Simulation summary

Cd2P3Cl [C2/c, monoclinic] by DFT-HSE06 → calculated band gap 1.91 eV; vs observed: band gap = 1.87 eV (powder)
alpha-lithium nitride by DD-r2SCANH → calculated band gap 2.66 eV; vs observed: band gap = 2.18 eV (hexagonal alpha-Li3N, single crystal, optical measurement)
tin(II) bromide [Pnma, orthorhombic] by DFT-HSE06 → calculated band gap 3.45 eV; vs observed: band gap = 3.5 eV (single crystal, 300 K, optical absorption)
Rb3Sb7 [P63, hexagonal] by DFT-HSE06 → calculated band gap 1.67 eV
Th3Pt3Bi4 [R3m] by DFT-HSE06 → calculated band gap 0.24 eV
Tl2CaThTe4 [I-42m] by DFT-HSE06 → calculated band gap 1.01 eV
Li2AuP [Pnma, orthorhombic] by DFT-HSE06 → calculated band gap 0.69 eV
Al(OH)F2 [I41/amd, tetragonal] by DFT-PBE → calculated band gap 5.51 eV
α-cristobalite germania [P41212, tetragonal] by DFT-HSE06 → calculated band gap 5.45 eV; vs observed: GeO2 (rutile, P42/mnm): band gap = 4.6 eV
weberite-type Y3TaO7 [C2221, orthorhombic] by r2SCANh → calculated band gap 4.98 eV
ZrCo2Ge2 [I4/mmm] by DFT-PBE → calculated band gap 0.00 eV
Ca3Pd8Sn3 [Pm-3m, cubic] by DFT-r2SCAN → calculated band gap 0.00 eV
RbMn2AlO6 [C2/m, monoclinic] by r2SCAN+rVV10 → calculated band gap 2.82 eV
Na2BeGeO4 [Pc] by DFT-HSE06 → calculated band gap 5.75 eV
Lu2HfN3Br [R-3m, rhombohedral] by r2SCAN+rVV10 → calculated band gap 2.11 eV
germanane (germanium monohydride) [P-3m1, trigonal] by DFT-HSE06 → calculated band gap 1.75 eV